[PET-OMAD-S (machine-learned potential)] BeAg2SiS4 (space group I-4, tetragonal): formation energy from the elements = -0.6 eV atom⁻¹
[HSE06] SnGe5C2 (space group R3m), -0.75% biaxial strain in the (0001) plane: calculated band gap = 0.0 eV
[HSE06] La3Al (space group Pm-3m, cubic): calculated band gap = 0.0 eV; vs experiment: band gap 0 eV (a metal, no gap)
[rVV10] YHBrI (space group P63mc), at 2 GPa: mean atomic volume = 23 A^3/atom
[PBEsol+SOC] DyV2O6 (space group P-31m): DOS near EF (about ±0.2 eV) = 1.129 states/eV per atom, max. atomic spin moment ms = 4.678 μ_B, maximum absolute m_orb over all atomic sites = 2.815 μ_B
[HSE06] Ga4BAs3Sb2 (space group R3m), on the lattice of Al4BAs3Sb2: calculated band gap = 0.0 eV
[PBEsol] Pt2NiAl3 (space group R3m, rhombohedral): stiffness matrix element C33 = 203.2 GPa, stiffness matrix element C44 = 26.25 GPa, Poisson's ratio νH in the Hill approximation = 0.434, polycrystalline longitudinal elastic wave velocity vl = 4.395 km/s, transverse sound velocity vt of the polycrystalline aggregate = 1.503 km/s, Debye temperature from elastic wave velocities = 200.6 K
[r2SCAN] LuScAs2O8 (space group I-4m2, tetragonal), sheared by +1.5% between the [001] and [100] axes: strain energy = 0.673 meV per atom, shear stress τ = 1.191 GPa
[HSE06+BSE] Al2Hf2O7 (space group C2/m, monoclinic): refractive index at λ = 589 nm from the Bethe–Salpeter equation = 2.017
[HSE06] Sr3In4O9 (space group R3): calculated Eg (direct) = 3.226 eV
[r2SCAN] Al3GaO4 (space group P1): mean high-frequency relative permittivity = 3.887, long-wavelength index of refraction (isotropic average) = 1.972
[mBEEF] BaLu2Ag3 (space group P4/mmm, tetragonal): formation energy from the elements = -0.3 eV atom⁻¹